DFT results

Cl1 F1 O2 (space group P212121) was studied in HSE, where its calculated direct band gap equals 5.44 eV.
2H-WTe2 was studied in HSE, where its calculated direct band gap equals 1.36 eV.
Ca2 O7 Os2 (space group Fd-3m) was studied in HSE, where its calculated direct band gap equals 1.77 eV, its crystal density equals 7.10 g/cc and its energy relative to competing phases equals 19 meV per atom. In experiments on Ca2 O7 Os2 (weberite, orthorhombic, Imma), the band gap is 0.24 eV (20 K, optical reflectance).
Mg1 O4 Sm2 (space group Pbam) was studied in r2SCANh (remark: 4f levels left out), where its calculated direct band gap equals 3.70 eV.